At the r²SCAN level, VFe3Al2 (P-3m1) (remark: the magnetic order is undecided) shows a largest atomic moment of 2.03 μB, a magnetisation of 0.00 T and a size of the spin polarisation at Fermi level of 0.00 %. At the r²SCAN level, Ba2AgTeO6 (I4/m) shows a largest atomic moment of 0.41 μB, a magnetisation of 0.00 T and a lead of parallel spins over the best other order of -11 meV per magnetic atom. At the r²SCAN level, Co7Ni (Fm-3m) shows a largest atomic moment of 1.99 μB, a magnetisation of 1.86 T, a size of the spin polarisation at Fermi level of 68 % and a lead of parallel spins over the best other order of 117 meV per magnetic atom. According to r²SCAN, ordered Hf0.75Ti0.25N (Pm-3m) has a largest atomic moment of 0.24 μB, a magnetisation of 0.00 T, a size of the spin polarisation at Fermi level of 0.00 % and a lead of parallel spins over the best other order of -13 meV per magnetic atom. In experiments on CuFeO2 (delafossite, rhombohedral, R-3m), the saturation moment per atom is 1.25 μB (powder, in a saturating field, 8 K, pulsed-field magnetization). In experiments on CuFeO2 (R-3m), the ordered moment is 4.4 μB (for Fe, by neutron diffraction). According to r²SCAN, 2H-cuprous ferrite has a largest atomic moment of 3.86 μB, a magnetisation of 0.00 T and a lead of parallel spins over the best other order of -36 meV per magnetic atom. At the r²SCAN level, La4ON2 (R-3m) (remark: the magnetic order is undecided) shows a largest atomic moment of 0.10 μB, a magnetisation of 0.07 T and a size of the spin polarisation at Fermi level of 26 %. According to r²SCAN, Ni6H (P-3m1) has a largest atomic moment of 0.86 μB, a magnetisation of 0.68 T, a size of the spin polarisation at Fermi level of 74 % and a lead of parallel spins over the best other order of 41 meV per magnetic atom. According to r2SCAN+rVV10, Zr3Cu2O (P4_132) (remark: the magnetic order is undecided) has a largest atomic moment of 0.05 μB, a magnetisation of 0.05 T, a size of the spin polarisation at Fermi level of 8 % and a lead of parallel spins over the best other order of 1 meV per magnetic atom.